First-principles data

With r²SCAN, from the Fermi surface, we obtain for AlCo2Gd2 [Immm] an average unscreened plasma frequency of 3.49 eV.

With DFT-r2SCAN, we obtain for SnIrEr (10-10) [P-62m] a surface energy γ of 1.49 J/m2.

Calculations on Sc6O5 (131) [C2/m] with r²SCAN+rVV10 yield a surface energy γ of 1.28 J/m2.

With DFT-r2SCAN, we obtain for CsCl-type CdSc an E_form of -0.33 eV atom⁻¹.

With DFT-HSE06, we obtain for Ba2SeO5 [Pnma] a volume per atom of 15.7 Å3/atom.

Calculations on CdCs4As14 [P21/c] with r²SCAN+rVV10 yield an elongation of the crystal's equilibrium form of 1.004, a flatness of the Wulff polyhedron of 1.33, a Wulff area ratio A_{hkl}/A_total for the dominant form of 25 %, a ⟨γ⟩_Wulff of 0.24 J/m2, an energy of formation for a particle 5 nanometres in size of -0.319 eV atom⁻¹ and an ECS sphericity of 0.91.

When V2NiO6 (P-1) is measured, the volume is 10.88 Å³/atom (diffraction). Calculations on triclinic V2NiO6 with r²SCAN+rVV10 yield a volume per atom of 10.6 Å3/atom.

With DFT-r2SCAN, we obtain for VIn7Cu16O32 [C2] a volume per atom of 10.2 Å3/atom.

Calculations on Ga2Sc4O (001) [I4/mmm] with DFT-r2SCAN (remark: on (001), next to Ga and Sc) yield a r2SCAN final-state (FS) energy of H2 split into neighbouring adsorbates of -0.10 eV.

With DFT-r2SCAN, we obtain for Zn2Sn2Sb3As [C2] a net spin moment of 0.00 μ_B/atom.

With r²SCAN+rVV10, we obtain for CsMgCl3 [P63/mmc] a self-trapped hole level depth of 2.44 eV and a STH binding energy of 0.78 eV.

With DFT-r2SCAN, we obtain for Pt8U (110) [I4/mmm] a surface energy γ of 1.65 J/m2.

With r²SCAN+D4, we obtain for As2Te2Se [C2/m] a volume per atom of 28.1 Å3/atom.

Calculations on Ta4CN [C2/m] with DFT-PBEsol yield a shear modulus G of 144 GPa and an E-modulus of 368 GPa.

Calculations on Ga2BaB2O7 [Cmcm] with HSE06 with spin-orbit coupling where it matters, at 300 K yield a conduction-band DOS effective mass from HSE06 of 0.44 m0.

With r²SCANh, we obtain for SnZn2CdMg28O32 [I4/mmm] a volume per atom of 9.7 Å3/atom.

Calculations on ZnMgCaN2 [P3m1] with r²SCAN+U, scaled to measurement (remark: relaxed in a mixed state, so perhaps too high) yield an Eem(Mn²⁺) from r²SCAN+U of 2.04 eV.

As measured, CsSb2F7 (C2/c) has a volume of 18.57 Å³/atom (diffraction). Calculations on CsSb2F7 [C2/c] with DFT-r2SCAN yield a volume per atom of 18.3 Å3/atom.

Calculations on the neutral point defect Va_Al in AlLiTe2 [I-42d] with r²SCAN+rVV10 yield a M_tot(with vacancy) − M_tot(pristine) of 1 μB.

Calculations on Nb3NaO8 [Ibam] with DFT-r2SCAN yield a net spin moment of 0.00 μ_B/atom.

Measurements on Ag2S (low-temperature monoclinic, P21/c) find a band gap of 1.0 eV (298 K). Measurements on Ag2S (α) find a band gap of 1.0 eV (approximate). With DFT-HSE06, we obtain for Ag2S [Cmcm] a computed minimum direct energy gap of 2.26 eV and a computed electronic band gap Eg with SOC included of 2.08 eV.

With DFT-r2SCAN, we obtain for zincblende BeSe a volume per atom of 17.3 Å3/atom.

Calculations on Bi2TlCa [P4/mmm] with DFT-r2SCAN yield a net spin moment of 0.00 μ_B/atom.

Calculations on Bi7Se10 [R3] (spin-restricted) with r²SCAN+rVV10 yield a calculated density of 7.44 g cm⁻³ and a cohesive energy of 3.02 eV atom⁻¹.

With r²SCAN+rVV10, we obtain for La2TeI2 (0001) [R-3m] a work function Φ of 3.80 eV.

With DFT-r2SCAN, we obtain for SrSe3 [P-421m] a volume per atom of 26.3 Å3/atom.

Calculations on Pd5B [P21/c] with DFT-r2SCAN yield a computed bandgap energy of 0.00 eV.

With DFT-HSE06, we obtain for RhSc7La8O24 [P-1] a volume per atom of 13.1 Å3/atom.

Calculations on Na2CdTe2 [Ibam] with DFT-r2SCAN yield a volume per atom of 31.5 Å3/atom.

With the study of doping limits (r²SCAN, against HSE06's band edges), we obtain for Ti2Ho2O7 [Fd-3m] an EC − EF at the n-type doping limit of 0.66 eV and an E_pin(p-type) − E_VBM of 1.57 eV.

With DFT-r2SCAN, we obtain for Sn7Fe5 (110) [I4mm] a work function Φ of 4.33 eV.

With DFT-r2SCAN, we obtain for Zn6Mg5 (131) [Cmmm] a surface energy γ of 0.76 J/m2.